Simulation summary

[HSE06] HfP₂Pd₂ [#164]: V/N = 16.4 Å³/atom
[r2SCAN] BiLaNa₂S₄ [#10], +1.5% [100] uniaxial strain: V/N = 24.9 Å³/atom
[vdW-DF3-opt2] Ag₂SrTe₂ [#139]: V/N = 27.2 Å³/atom
[CHGNet 0.3.0 (machine-learned potential)] ilmenite LiNbO₃, biaxial ε∥ = -1%, (112̄0) plane: V/N = 11.5 Å³/atom; vs measured: unstrained LiNbO3 (R-3): volume 11.26 Å³/atom (diffraction)